| Crystal | Symmetry | System | Method | Remark | Volume per atom [Å^3/atom] | observed |
|---|---|---|---|---|---|---|
| Mg14AlSb | P-6m2 | -1.2% biaxial strain parallel to (10-10) | BLYP | - | 23 | - |
| GeSi4C | Imm2 | - | GFN1-xTB (tight binding) | - | 19 | - |
| PtNi3 | C2/m | +1% axial strain in the [001] direction | PET-OMat-S (machine-learned potential) | - | 12 | - |
| tetragonal CuMnAs | - | +3% biaxial strain parallel to (001) | PBE | - | 15 | - |
| Cu2Al2Se3Te | C2 | - | PET-MAD-S 1.6+D3(BJ) (machine-learned potential) | - | 23 | - |
| ordered In0.25Ga0.75As | Amm2 | - | r2SCAN | - | 24 | - |
| Pb2ZnO3 | C2/m | - | LAK | - | 21 | - |
| SnSSe | I212121 | - | MACE-MPA-0 (machine-learned potential) | - | 31 | - |
| TaPtSe4 | C2/m | under 4 GPa pressure | PBE+D3(BJ) | - | 20 | - |
| ordered In0.5Ga0.5Sb | R-3m | - | PET-MAD-S 1.6 (machine-learned potential) | - | 26 | - |
| Rb6BiAs | P4/mmm | under 1.5 GPa pressure | PBE | - | 39 | - |
| Ge3Si | P3m1 | -0.75% biaxial strain in the (0001) plane | PBEsol | - | 22 | - |
| Cs6Ba3FeSb4 | P63/mmc | - | PBE | - | 45 | - |
| Cs4CrSbO5 | Cm | - | PBE+U | - | 29 | - |
| ordered Zr0.25Ti0.75N | Cmmm | +3% axial strain in the [100] direction | r2SCAN | - | 10 | - |
| PtS2 | P-3m1 | +1% biaxial strain parallel to (0001) | rVV10 | - | 19 | unstrained PtS2 (P-3m1): volume = 18.26 Å³/atom (diffraction) |
| K2Hf2O5 | Pnna | -0.75% biaxial strain parallel to (001) | PBEsol | - | 15 | - |
| Mg3SnS2Te2 | P4/mmm | - | PBEsol | - | 24 | - |
| ZrNbCN | P4/mmm | - | r2SCAN | - | 12 | - |
| Sn3SSeTe | P3m1 | - | PBEsol | - | 27 | - |
| Zn3Ge3As4F4 | Imm2 | - | SevenNet-l3i5 (machine-learned potential) | doubtful: it relaxed to a cell whose proportions differ from the given one's by over 8% | 21 | - |
| rutile-type WO2 | - | - | PBE | - | 11 | WO2 (P21/c): volume = 11.09 Å³/atom (diffraction) |
| Cd2MgTe3 | I-4m2 | - | PBE | - | 35 | - |
| ZrC | R3m | - | MACE-MPA-0 (machine-learned potential) | - | 16 | ZrC (Fm-3m): volume = 12.98 Å³/atom (298 K, diffraction) |
| CuGaSSe | Cc | under 4 GPa pressure | PET-OMat-S+D3(BJ) (machine-learned potential) | - | 19 | - |
| SrPbTi2O6 | P4/mmm | -0.5% biaxial strain parallel to (001) | MACE-MPA-0 (machine-learned potential) | - | 12 | - |
| Nb | I4/mmm | - | PBE | - | 18 | Nb (Im-3m): volume = 17.98 Å³/atom (diffraction) |
| rock-salt MgS | Fm-3m | under 2.5 GPa pressure | PBE | - | 17 | MgS (Fm-3m) at ambient pressure: volume = 17.61 Å³/atom (diffraction) |
| ordered Cd0.75Zn0.25S | Cm | +1.2% axial strain in the [100] direction | MACE-MPA-0 (machine-learned potential) | - | 25 | - |
| rhombohedral GeSe | - | - | PBEsol | - | 22 | GeSe (Pnma): volume = 22.57 Å³/atom (diffraction) |
| HfSnS4 | Cmmm | -2.4% biaxial strain parallel to (001) | PBEsol | - | 22 | - |
| CdPbSTe | R3m | - | LDA | - | 26 | - |